Simulation summary

titanium disulfide (R-3m) | optB86b-vdW | atomic volume 20.6 Å^3/atom; vs measured: TiS2 (C2/m): volume 39.12 Å³/atom (diffraction)